Calculations on the (11-20) surface of 2H-silicon (7.7 Å slab, dangling bonds saturated with H) with PBE0@PBE yield an ionization energy of 5.63 eV.
With r²SCAN, we obtain for a 2D sheet of CdI2-type magnesium iodide (No. 164) (3 ML) an ionization energy of 6.72 eV.
With PBE+D3(BJ), we obtain for a sheet of Ga4TeSe3 (P2/m) (1 layer) (remark: doubtful) an ionization energy of 5.38 eV.
Calculations on the (11-20) surface of InAl2Sb3 (No. 156) (slab thickness = 4.5 Å) with LDA yield an ionization energy of 5.11 eV.
Calculations on the (110) surface of dipotassium sodium hexafluoroaluminate (No. 225) (slab thickness = 5.7 Å) with r²SCAN yield an ionization energy of 7.75 eV.
Calculations on the (001) surface of monoclinic InGaO3 (No. 12) (slab thickness = 11.9 Å) with PBE yield an ionization energy of 6.48 eV.
With PW91, we obtain for the (100) surface of Ga2NP (No. 31) (slab thickness = 3.5 Å) an ionization energy of 5.57 eV.
Calculations on a sheet of BiSb3S3Te3 (Cm) (2 layers) with PBE+D3(BJ) (remark: doubtful) yield an ionization energy of 5.82 eV.
With PBE, we obtain for the (11-20) surface of InAlN2 (No. 156) (slab thickness = 5.0 Å) an ionization energy of 4.99 eV.
Calculations on a sheet of HfSTe (P3m1) (1 layer) with rev-vdW-DF2 (remark: doubtful) yield an ionization energy of 4.72 eV.
Calculations on the (11-20) surface of CSi3 (No. 156) (slab thickness = 8.4 Å) with optB88-vdW yield an ionization energy of 4.70 eV.
With HSE06, we obtain for the (010) surface of Al4P3As (Cm) (3.9 Å film) an ionization energy of 6.42 eV.
With LDA, we obtain for the (110) surface of rock-salt lithium hydride (slab thickness = 14.2 Å) an ionization energy of 4.46 eV.
Experimentally, WS2 (R3m) has an ionisation energy of 5.74 eV (film, 1 layer). Calculations on a 2D sheet of 2H-tungsten disulfide (2 ML) with LDA yield an ionization energy of 5.58 eV.
With r²SCAN, we obtain for the (11-20) surface of PbZnS2 (No. 160) (slab thickness = 5.8 Å) an ionization energy of 5.54 eV.
Calculations on the (100) surface of Ga4AlP5 (No. 44) (slab thickness = 3.9 Å) with r²SCAN+D3(BJ) yield an ionization energy of 5.90 eV.
With PW91, we obtain for a 2D sheet of SnCrTe3 an ionization energy of 4.85 eV.
Calculations on the (100) surface of RbNaLi2O2 (No. 31) (slab thickness = 3.4 Å) with SCAN yield an ionization energy of 2.95 eV.
Calculations on the (010) surface of monoclinic sodium hydroxide (No. 11) (slab thickness = 15.2 Å) with PBE+D4 yield an ionization energy of 3.94 eV.
With HSE06+D3(BJ), we obtain for a 2D sheet of GeSSe (No. 156) (1L) (remark: doubtful) an ionization energy of 6.07 eV.
With PBEsol, we obtain for a 2D sheet of Sn3S2TeSe3 (remark: doubtful) an ionization energy of 5.93 eV.
Calculations on the (11-20) surface of SrCdZnAs2 (P3m1) (6.5 Å film) with PBE yield an ionization energy of 3.91 eV.
Calculations on the (11-20) surface of Sn2GeSeTe2 (No. 156) (slab thickness = 6.5 Å) with HSE06@PBE yield an ionization energy of 4.90 eV.
With optB88-vdW, we obtain for a sheet of Ge4H (with F for the outermost H) an ionization energy of 7.29 eV.